Computed values

* monoclinic NaHSe (sodium hydrogen selenide) (P21/m): EV93 computed energy band gap 3.25 eV
* monoclinic ordered Ba0.75Sr0.25C2 (C2), strained +3.6% in shear between [100] and [010]: PBEsol energy relative to the unstrained structure 2.327 meV/atom, shearing stress 0.954 GPa
* ZrAuAl (F-43m): GW (G0W0 from r2SCAN) computed energy band gap 0.97 eV
* cubic NbPt3 (Pm-3m): PET-OMAD-S (machine-learned potential) (remark: without LO-TO splitting) highest-frequency Γ mode without LO–TO splitting 163 cm⁻¹
* ZrHf2B6 (P6/mmm): WC density of states within about 0.2 eV of the Fermi energy 0.096 states/eV per atom
* hexagonal RbBeP (P-6m2): PBEsol lowest zone-centre optic mode frequency (negative when imaginary) 105.9 cm⁻¹
* monoclinic ordered InBr0.6I0.4 (C2/m): PBEsol hole effective mass mh* harmonically averaged over directions 0.262 m_0, VRH shear modulus G 4.37 GPa, VRH-averaged elastic modulus E 11.99 GPa, Γ-point frequency of the computational cell's topmost phonon branch 94.21 cm⁻¹, ν_VRH 0.370, polycrystalline longitudinal elastic wave velocity vl 2.077 km/s
* rhombohedral Cd5Sn3Se8 (R-3m), under biaxial strain of +3% in the (0001) plane: r2SCAN unit-cell edge length a 8.484 Å, c-axis lattice parameter 19.46 Å, density 6.366 g/cm3, average nearest-neighbor distance 2.905 Å, shortest center-to-vertex distance in the Se coordination polyhedron 2.874 Å, longest Se–neighbour distance in the first coordination sphere 3.002 Å
* orthorhombic Ca3SnSe4 (Cmmm): r2SCAN unit-cell edge length a 8.478 Å, b lattice parameter 11.97 Å, c-axis lattice parameter 4.223 Å, density 4.299 g/cm3, average nearest-neighbor distance 2.978 Å
* PbGe7 (P-4m2): r2SCAN ΔEf 0.10 eV per atom
* monoclinic YIn2Te2S2 (Cm), lattice parameters set to ScIn2Te2S2 values: r2SCAN lowest zone-centre optic mode frequency (negative when imaginary) 20.87 cm⁻¹
* orthorhombic ordered Ga0.25Al0.75N (Amm2), uniaxial strain ∥ [100]: +2%, transverse dimensions constant: HSE06 computed minimum vertical band gap 4.486 eV [experimental value: Ga0.25Al0.75N (alloy, wurtzite, P63mc): band gap 5.25 eV (film, 300 K, deep-UV photoluminescence)]